Simulation summary

NbMo3S4Se4 [Pm], Sb substituting for Se (site 1 of 4), 12.5% Sb by rev-vdW-DF2 => density of states within about 0.4 eV of the Fermi level 0.280 states/eV per atom
cubic MnCoAlSi [F4̄3m], Bi_Si center, 1 in 8 by r²SCAN (remark: doubtful) => density of states within about 0.4 eV of the Fermi level 0.528 states/eV per atom
tetragonal ThCr₂Si₂ [I4/mmm] by optB88-vdW => density of states within about 0.4 eV of the Fermi level 0.838 states/eV per atom, largest spin moment on one atom 2.197 μB [experimental value: ordered moment 1.2 μB (for Cr, give or take 0.15, at 1.5 K, by neutron diffraction, on a powder)]
ScNi2 [Fd-3m] by GGA-PBEsol => density of states within about 0.4 eV of the Fermi level 0.787 states/eV per atom
hexagonal MoSiC₂ [P6₃mc], neutral V_Mo center, 32-atom cell by LDA => density of states within about 0.4 eV of the Fermi level 0.409 states/eV per atom
cubic Li₂AgIn [F4̄3m], Ni_Ag center, 1 in 8 by r²SCAN => density of states within about 0.4 eV of the Fermi level 0.329 states/eV per atom
trigonal Nb₂WCN₂ [P3m1], O_N center (next to 6 Nb), 1 in 8 by GGA-PBEsol => density of states within about 0.4 eV of the Fermi level 0.128 states/eV per atom
rhombohedral HfSn₃Se₈ [R3̄m] by r²SCAN+rVV10 (remark: doubtful) => density of states within about 0.4 eV of the Fermi level 0.116 states/eV per atom
orthorhombic Ta₃WMo₂ [Amm2], Ag_Mo center (14-fold site), 12.5% Ag by GGA-PBEsol => density of states within about 0.4 eV of the Fermi level 0.742 states/eV per atom
tetragonal Co₂PtNi₉ [P4/mmm] by LAK => density of states within about 0.4 eV of the Fermi level 0.942 states/eV per atom, spin polarisation near the Fermi level -70.90 %, largest spin moment on one atom 2.105 μB
rhombohedral NaZn₄As₃ [R3̄m], Li_Zn center (4-fold site), 25% Li by GGA-PBEsol => density of states within about 0.4 eV of the Fermi level 0.291 states/eV per atom
orthorhombic Nb₂CN [Pmm2], neutral V_Nb center (next to 2 C and 4 N), 32-atom cell by r²SCAN => density of states within about 0.4 eV of the Fermi level 0.476 states/eV per atom